Simulation summary

Within PBE, the strontium zirconium gallium antimonide SrZrGaSb (space group Amm2) (+2% axial strain in the [100] direction) (remark: doubtful) is found to have an atomic volume of 26 Å^3/atom.

Within PBE, Li2HfF6 (space group P-31m) is found to have an atomic volume of 11 Å^3/atom. In the lab, it shows a volume of 11.06 Å³/atom (293 K, diffraction).